Simulation summary

Pt2ZnGe2(10-10) surface (P-3m1, no. 164), film thickness 11.2 Å by HISS (remark: doubtful: it includes the strain energy of another functional's geometry) → E_surf 1.2 J m-2
Cr2Al3(1 1 0) surface (P4132, no. 213), film thickness 9.1 Å by r2SCAN+rVV10 → near-Fermi-level density of states (DOS, window half-width ≈ 0.2 eV) 0.770 states/eV per atom
rock-salt CdS (Fm-3m, no. 225), Ca on the Cd site, substituted fraction x = 1/16 by r²SCAN → energy of substitution -3.4 eV
MgYAg6 (C2/m) by HSE → near-Fermi-level density of states (DOS, window half-width ≈ 0.4 eV) 0.326 states/eV per atom
Mo2GaC MAX phase (P63/mmc, no. 194), Pd on the Ga site, substituted fraction x = 1/8 by GGA-PBEsol → energy of substitution 0.5 eV
Cs3H2F(1 0 0) surface (I4/mmm, no. 139), film thickness 6.5 Å by PET-MAD-S 1.6 (machine-learned potential) → E_surf 0.3 J m-2
Li14P2N6O3 (P-3, no. 147), neutral N-site vacancy, 25-site supercell, all Δμ = 0 relative to the elemental phases by r2SCAN+rVV10 (remark: doubtful: it includes the strain energy of another functional's geometry) → defect formation energy 4.8 eV
NbV2 (P63/mmc), Ti substituting for V (6-fold site), 1 in 24 by r²SCAN → cell length a 5.083 Å, c-axis lattice parameter 8.122 Å, ⟨d⟩ from the doped site to its 6 NNs 2.562 Å, per-atom volume change ΔV/V0 0.501 %
BaPtIn3 (I4mm, no. 107) by GGA-PBEsol → near-Fermi-level density of states (DOS, window half-width ≈ 0.2 eV) 0.495 states/eV per atom
Co5NiAl6(1 0 0) surface (P2/m, no. 10), film thickness 6.0 Å by PET-OMAD-S (machine-learned potential) → E_surf 2.2 J m-2
NbAu4(1 1 0) surface (I4/m, no. 87), film thickness 13.5 Å by r²SCAN → near-Fermi-level density of states (DOS, window half-width ≈ 0.2 eV) 0.564 states/eV per atom
Nb6SnS8 (P-3, no. 147), neutral O in an interstitial position, 30-site supercell, all Δμ = 0 relative to the elemental phases by GGA-PBEsol → defect formation energy -2.2 eV
La2O3(0001) surface (R-3c, no. 167), film thickness 10.3 Å by HSE → avg. NN distance rNN 2.306 Å, film thickness (nucleus to nucleus) 9.282 Å, minimum interatomic distance 2.165 Å
GdLuO3 (Pnma, no. 62) by GGA-PBEsol → magnetization M 1.4 μB/atom
MgZrSb (P4/nmm, no. 129) by GGA-PBEsol → mean atomic volume 23 Å^3/atom
SrMgZn2Si2(11-20) surface (P-3m1, no. 164), film thickness 8.4 Å by HSE (remark: doubtful) → calculated band gap 0.3 eV
CuInGe2O6 (R3, no. 146) by v2-sregTM → near-Fermi-level density of states (DOS, window half-width ≈ 0.4 eV) 0.685 states/eV per atom
FeCo5 (P-62m), (10-10) surface, 11.1 Å film by DFT-LDA → calculated band gap 0.0 eV
NaSrBi(10-10) surface (P-62m, no. 189), film thickness 14.4 Å by WC → E_surf 0.7 J m-2
RbKC2 (Pnma, no. 62), Ba on the Rb site, substituted fraction x = 1/8 by SCAN+rVV10 → total spin magnetic moment of the cell 0.999 μ_B, largest on-site spin moment 0.083 μ_B
La4SbSe2S (Imma, no. 74), neutral Sb-on-S antisite, 32-site supercell, all Δμ = 0 relative to the elemental phases by GGA-PBEsol → defect formation energy 2.0 eV
MgRhZn, (001)-oriented slab, ~14 Å thick, indexed on the ordered crystal's axes, outermost Mg replaced by In by GGA-PBEsol → work function 4.2 eV
ZnCPN (Fdd2) by HSE (remark: doubtful: the cell and its end members may not have kept one structure) → ZnCN2–ZnCP2 mixing energy (I-42d endmembers as reference) 11.05 meV per atom
Heusler Co2FeSi by OFR2 (remark: doubtful) → degree of spin polarisation around EF -63.28 %
BaMgAsH(1 0 0) surface (P4/nmm, no. 129), film thickness 11.0 Å by HSE → calculated Eg^dir 2.033 eV
PbHfO3(1 1 0) surface (C2/m, no. 12), film thickness 14.9 Å by rev-vdW-DF2 → calculated band gap 2.5 eV; vs measured: bulk PbHfO3 (perovskite, Pbam): band gap = 3.4 eV (optical measurement)
ZrPt7Si2(1 0 0) surface (I4/mmm, no. 139), film thickness 4.0 Å by HSE → near-Fermi-level density of states (DOS, window half-width ≈ 0.2 eV) 0.408 states/eV per atom
Sc2C (P-3m1, no. 164), Ag on the Sc site, substituted fraction x = 1/18 by r²SCAN → near-Fermi-level density of states (DOS, window half-width ≈ 0.4 eV) 0.636 states/eV per atom
YAuCuSi2 (I-4m2), (100) surface, 6.1 Å film by HSE → calculated band gap 0.0 eV
Ca2RhF8 (C2/m, no. 12) by r2SCAN+D3(BJ) → magnetization M 0.1 μB/atom
Fe8Al2Si (C2/m), (001) surface, 15.8 Å film by GGA-PBEsol → work function 4.2 eV
Cu2CoBr4 (I-42m, no. 121) by HSE → largest on-site spin moment 2.651 μ_B